{"formula": "CrMo3C2N2(11-20)", "sg": "No. 187", "case": "film 4.2 angstroms in thickness", "xc": "LDA", "remark": "doubtful", "workfunction [eV]": 4.5}
{"formula": "NbWS4", "sg": "Cm", "case": "sheet, 2 layers", "xc": "PBE", "workfunction [eV]": 6.0}
{"formula": "Mo", "sg": "Im-3m", "case": "(110) surface, 8.9 Å film", "measured": "work function = 4.95 eV ((110) face)", "xc": "PBE", "workfunction [eV]": 4.6}
{"formula": "HfTiSi2", "sg": "P21/m", "case": "(010) surface, 7.4 Å film", "xc": "PBE", "workfunction [eV]": 3.8}
{"formula": "TaNb2N3(10-10)", "sg": "No. 155", "case": "film 4.4 angstroms in thickness", "xc": "HSE06", "workfunction [eV]": 4.0}
{"formula": "CoNiSi4(110)", "sg": "No. 141", "case": "film 5.7 angstroms in thickness", "xc": "r2SCAN", "workfunction [eV]": 5.0}
{"formula": "Cu2Sb-type MnAlGe", "sg": "P4/nmm", "case": "(100) surface, 5.8 Å film", "xc": "PBEsol", "workfunction [eV]": 4.6}
{"formula": "Pt2GeSi", "sg": "Pmn21", "case": "(100) surface, 3.7 Å film", "xc": "PBE", "workfunction [eV]": 4.8}